Computed values

At the HSE06+D3 level, C28H26Sn2 (P-1) (remark: doubtful) shows a directional harmonic mean hole mass ⟨1/m_h*⟩⁻¹ of 3.428 mₑ.
At the r²SCAN+D4 level, C16H6Cl2N4 (P21/c) shows a cell volume per atom of 11.3 A^3/atom. In the lab, it shows a volume of 11.69 Å³/atom (296 K, diffraction).
According to DFT-HSE06, Ba4C2N4Br2ICl (P1) has a cell volume per atom of 27.4 A^3/atom.
At the PET-MAD-S 1.6+D3(BJ) (machine-learned potential) level, C6H22Br4N2Sn (P-1) shows a lowest ω_opt(Γ) (< 0 if imaginary) of 31.76 cm⁻¹.
According to DFT-PBEsol, LaRuCrSi2 (I-4m2) has an enthalpy of formation of -0.63 eV/atom.
At the DFT-HSE06 level, Cd2HgS3 (I4/mmm) (remark: doubtful: it includes the strain energy of another functional's geometry) shows an enthalpy of formation of -0.39 eV/atom.
At the SevenNet-l3i5 (machine-learned potential) level, RuSbP (Pmn2_1) shows a modulus of rigidity (Hill average) of 55.01 GPa, an isotropic Young's modulus in the Voigt–Reuss–Hill (VRH) scheme of 146.1 GPa, a Poisson's ratio (Voigt–Reuss–Hill average) of 0.328, a longitudinal wave velocity of the polycrystalline aggregate of 5.246 km s⁻¹, a transverse elastic wave velocity in the polycrystal of 2.655 km s⁻¹ and a Θ_D (elastic) of 338.1 K.
At the DFT-PBEsol level, VMo2Mn6Si3 (C2/m) shows a cell volume per atom of 11.5 A^3/atom.
At the DFT-HSE06 level, ZrCoSi (Pnma) shows a cell volume per atom of 14.5 A^3/atom.
At the DFT-PBEsol level, Mn2Mg5Ga (Pbam) shows an incompressibility of 50 GPa.
At the DFT-r2SCAN level, Heusler Ni2CuSn (-0.75% uniaxial strain along [001]) shows a cell volume per atom of 13.0 A^3/atom. In the lab, unstrained Ni2CuSn (Fm-3m) shows a volume of 13.05 Å³/atom (diffraction).
At the PET-MAD-S 1.6 (machine-learned potential) level, Sc7Ge2Te2 (Imm2) (+1.5% uniaxial strain along [001]) shows an E_strain of 1.315 meV/atom and a uniaxial stress (tension positive) of 1.221 GPa.